DFT results

compound, space group, case, method, result, expt.
Pt6HgSn, R-3m, -, PBEsol, density 19.00 g/cm³; ⟨dNN⟩ 2.708 Å; lattice parameter a 4.516 Å; c lattice constant 22.12 Å; average distance from the Pt site to its first coordination shell 2.843 Å, -
Cr2SSe, P4mm, -, rev-vdW-DF2, density 5.092 g/cm³; ⟨dNN⟩ 2.331 Å; lattice parameter a 3.459 Å; c lattice constant 5.862 Å; average Cr-site bond length (8 nearest neighbors) 2.403 Å, -
α-iron, -, -, PBE, density 8.091 g/cm³; ⟨dNN⟩ 2.460 Å; lattice parameter a 2.841 Å; average Fe-site bond length (8 nearest neighbors) 2.460 Å, "density = 7.874 g/cm³ (alpha), a = 2.866 Å (bcc)"
vacancy-ordered double perovskite Cs2PdI6, -, uniaxial [110] strain of -1%, PBEsol, density 5.404 g/cm³; ⟨dNN⟩ 2.960 Å; minimum distance from Pd to its nearest neighbors 2.686 Å; largest Pd–ligand distance in the first coordination shell 2.690 Å; mean transverse strain ε_trans 0.481 %, -
In2BAs3, P3m1, -, PBE, density 5.303 g/cm³; ⟨dNN⟩ 2.387 Å; lattice parameter a 4.067 Å; c lattice constant 10.17 Å; average In-site bond length (4 nearest neighbors) 2.607 Å, -
Co6TaGeSi, P-6, spins antiparallel between neighbouring (0001) planes, PBEsol, density 10.28 g/cm³; ⟨dNN⟩ 2.379 Å, -
half-Heusler LuNiBi, -, -, PBEsol, density 11.70 g/cm³; ⟨dNN⟩ 2.733 Å; lattice parameter a 6.311 Å; average Lu-site bond length (4 nearest neighbors) 2.733 Å, "a = 6.34 Å (half-Heusler (MgAgAs type), single crystal, X-ray diffraction)"
CoAgC2, Amm2, -, PBE, density 7.243 g/cm³; ⟨dNN⟩ 1.868 Å; lattice parameter a 2.585 Å; lattice constant b 2.888 Å; c lattice constant 11.72 Å; average C-site bond length (2 nearest neighbors) 1.421 Å, -
Sn3Sb4, P63/m, -, PBE, density 4.997 g/cm³; ⟨dNN⟩ 2.913 Å; lattice parameter a 11.81 Å; c lattice constant 4.639 Å; average Sb-site bond length (3 nearest neighbors) 2.930 Å, -
PtAu, Pm-3m, -, PBE, density 19.41 g/cm³; ⟨dNN⟩ 2.793 Å; lattice parameter a 3.225 Å; minimum Au–neighbor distance d_min 2.793 Å, -
YInAl2As4, P4/mmm, -, r²SCAN, density 5.385 g/cm³; ⟨dNN⟩ 2.741 Å; lattice parameter a 3.934 Å; c lattice constant 11.11 Å; average Y-site bond length (6 nearest neighbors) 2.807 Å, -
LiNiO2 (lithium nickel oxide), P-4m2, -, PBEsol, density 4.149 g/cm³; ⟨dNN⟩ 1.846 Å; lattice parameter a 2.718 Å; c lattice constant 10.58 Å; average Li-site bond length (4 nearest neighbors) 1.963 Å, LiNiO2 (R-3m): density = 4.78 g/cm³